Calculated properties

According to DFT (PBEsol), hexagonal WN in P-6m2, hexagonal has a volume of 10.1 Å³/atom. When it is measured, the volume is 10.23 Å³/atom (diffraction).
According to DFT-LDA, a neutral Mg-on-Be antisite (site 3 of 3) in MgBe3O4 in Cm (32-atom cell) has a calculated widest gap near the Fermi level of 5.319 eV and a calculated gap between filled and empty levels of 5.319 eV.
At the r2SCAN meta-GGA level, a (11-20) slab of SnGe4STe4 in R3m, rhombohedral (4.2 Å thick layer) (remark: doubtful: it includes the strain energy of another functional's geometry) shows a surface energy of 0.17 J/m2.
At the DFT (PBE) level, a (001) slab of C49 ZrSi2 (7.3 Å thick layer) (remark: doubtful: it includes the strain energy of another functional's geometry) shows a surface energy of 1.56 J/m2.
According to r2SCAN meta-GGA, a sheet of Bi2Te3 has an ionization energy of 5.67 eV.
According to DFT (PBEsol), neutral antisite Co on the Ni sublattice in Ru2CoNiAl4 in R-3m, rhombohedral (32-atom simulation cell, with respect to the elemental phases) has a defect formation energy of 0.28 eV.
At the vdW-DF-cx level, a (0001) slab of Ag in R-3m, rhombohedral (7.1 Å thick layer) shows a density of states within about 0.2 eV of the Fermi level of 0.299 states/eV per atom.
According to AM05, a (11-20) slab of NiZnInBi in P3m1, trigonal (4.3 Å thick layer) (remark: doubtful: it includes the strain energy of another functional's geometry) has a surface energy of 0.88 J/m2.
According to DFT (PBE), the (11-20) surface of AuCd in P-6m2 (10.6 Å film) has a density of states within about 0.2 eV of the Fermi level of 0.338 states/eV per atom.
According to r2SCAN meta-GGA, a (110) slab of zinc-blende SiGe (H-passivated thin film, t = 9.8 Å) has an electron affinity of 3.35 eV.
According to r2SCAN meta-GGA, a neutral Si vacancy (next to 3 Ge and 1 Si) in GeSi3 in R3m (28-atom cell, Si-rich) (remark: doubtful: it includes the strain energy of another functional's geometry) has a defect formation energy of 3.58 eV.
At the DFT (PBE) level, P substituting for Si (site 5 of 8) in GeSi2 in Cm, monoclinic (dopant: P, 3.12%) shows a lattice constant a of 20.35 Å, a lattice constant b of 3.921 Å, a lattice constant c of 6.816 Å, a mean distance from the doped site to its 4 nearest neighbours of 2.393 Å and a change in volume per atom of -0.368 %.